{"formula": "orthorhombic ordered Sn0.5Ge0.5", "sg": "Pmna, no. 53", "case": "+1% uniaxial deformation along [010]", "xc": "r2SCAN meta-GGA", "volume [Å³ per atom]": 28.8}
{"formula": "orthorhombic ordered AlP0.2As0.2Sb0.6", "sg": "Imm2, no. 44", "xc": "DFT (PBEsol)", "bulk modulus [GPa]": 62}
{"formula": "hexagonal AlRuMo6C4", "sg": "P-6m2, no. 187", "case": "using the Ti6RuAlC4 cell parameters", "xc": "r2SCAN meta-GGA", "mean distance to the nearest neighbour [Å]": 2.217, "mean distance from the Mo site to its first shell of neighbours [Å]": 2.140}
{"formula": "orthorhombic Ge8SiC", "sg": "Imm2, no. 44", "case": "-3.6% biaxial strain parallel to (001)", "xc": "HSE06 hybrid DFT", "energy relative to the unstrained cell [meV/atom]": 29.57, "mean in-plane stress, positive in tension [GPa]": -6.865}
{"formula": "rhombohedral Al4CuRh", "sg": "R-3m, no. 166", "xc": "r2SCAN meta-GGA", "volume [Å³ per atom]": 16.2}
{"formula": "monoclinic FeC2N2S2", "sg": "C2/m, no. 12", "xc": "HISS", "remark": "not the ground state", "calculated band gap [eV]": 3.64, "experimental value": "band gap = 3.2 eV (powder, diffuse reflectance)"}
{"formula": "orthorhombic InBP2", "sg": "Pmc21, no. 26", "xc": "MS1", "formation energy [eV per atom]": -0.06}
{"formula": "hexagonal Hf4AsSnN2", "sg": "P-6m2, no. 187", "case": "using the Hf4AuSnN2 cell parameters", "xc": "DFT (PBEsol)", "resistivity at 300 K [μΩ cm]": 27.2}
{"formula": "monoclinic Y2Se3", "sg": "C2/c, no. 15", "xc": "PET-OMat-S (machine-learned potential)", "formation energy [eV per atom]": -1.89}
{"formula": "MgCd2ZnTe4", "sg": "Pmm2", "xc": "r²SCAN-L", "mean electron effective mass [electron masses]": 0.13}
{"formula": "monoclinic MoTi2S5Se", "sg": "Cm, no. 8", "case": "using the W2MoS5Se cell parameters", "xc": "r²SCAN+D3(BJ)", "calculated band gap [eV]": 0.00}
{"formula": "Mg3Zn3S2Te3Se", "sg": "Cm", "case": "-1% uniaxial strain along [010]", "xc": "N12-SX", "calculated smallest direct gap [eV]": 2.530}